DFT results

* BC8 Ge: DFT-PBE average volume per atom 22.0 Å³/atom; vs measured: Ge (Fd-3m): volume 22.64 Å³/atom (298 K, diffraction)
* Cd4S3Se (space group Pmm2), +0.8% biaxial strain in the (001) plane: DFT-PBE E(ε) − E(0) 0.486 meV per atom, mean in-plane normal stress in the tension-positive convention 0.361 GPa
* MgGeO3 (space group P4mm), at 0.5 GPa: DFT (LDA) average volume per atom 11.0 Å³/atom; vs measured: MgGeO3 (C2/c) at ambient pressure: volume 10.88 Å³/atom (293 K, diffraction)
* Zn8S5Se3 (space group P3m1), uniaxially strained by +2% along [1-100], zero transverse strain: DFT-PBEsol theoretical band gap 1.31 eV